Calculated properties

trigonal Se [P3121] by MACE-MPA-0+D3(BJ) (machine-learned potential) (remark: without LO-TO splitting) => top zone-centre optical mode 205 cm⁻¹ [expt.: highest zone-centre phonon 237 cm⁻¹ (Raman-active A1 mode)]
S [P3221] by PBE => softest optical mode frequency at q = 0 (negative if unstable) 47.95 cm⁻¹
Ga3InSb4 [Cm] by revPBE+D3(BJ) (remark: doubtful: it includes the strain energy of another functional's geometry) => ΔH_f -0.03 eV atom⁻¹
PZT 50/50 [R3m, no. 160] by rSCAN (remark: doubtful: it includes the strain energy of another functional's geometry) => ΔH_f -2.69 eV atom⁻¹
BiNbBr8 [C2/m, no. 12], -1.5% (001) biaxial strain by PBE+D3(BJ) => average volume per atom 31.5 Å^3/atom
Ti2VWSi8 [C222, no. 21], -1% (001) biaxial strain by r2SCAN => average volume per atom 13.2 Å^3/atom
CuAl2-type Ta2Ni by TPSS => theoretical band gap 0.00 eV [expt.: band gap 0 eV (C16, a metal, no gap)]
HfTaC2 [C2/m, no. 12], P4/mmm-type ordering by rSCAN (remark: doubtful: it includes the strain energy of another functional's geometry) => ΔE vs. Cm order 14.73 meV atom⁻¹
InAlS3 [R-3c, no. 167] by PBEsol => harmonic mean of the directional hole effective masses 0.309 m_0
cubic lithium bismuthide by vdW-DF-C09 => theoretical band gap 0.44 eV [expt.: band gap 0.7 eV (thermal gap)]
MgCd2S3 [P6_3mc, no. 186], +2% (10-10) biaxial strain by LAK => theoretical smallest direct gap 2.296 eV
Ga2AlN3 [P3m1, no. 156], at 16 GPa by PBEsol => harmonic mean of the directional hole effective masses 0.666 m_0
TiPBr [P-6m2, no. 187] by r2SCAN+rVV10 => average volume per atom 23.1 Å^3/atom
cubic strontium stannate by rigid-ion Morse (force field) => polycrystalline shear modulus in the Voigt-Reuss-Hill approximation 92.95 GPa, isotropic Young's modulus in the Voigt–Reuss–Hill (VRH) scheme 232.4 GPa, elastic tensor component C11 288.3 GPa, elastic tensor component C12 88.62 GPa, elastic tensor component C44 88.62 GPa, isotropic Poisson ratio (VRH) 0.250
strontium cerate [P3m1, no. 156], (0001) biaxial strain, ε_∥ = +2.4%, ε_⊥ = 0 by PBE (remark: doubtful) => longest Sr bond length in the first coordination shell 2.892 Å
GaAlN2 [P3m1, no. 156], +1% (0001) biaxial strain by PBE => out-of-plane strain ε_⊥ for the (0001) orientation -0.492 %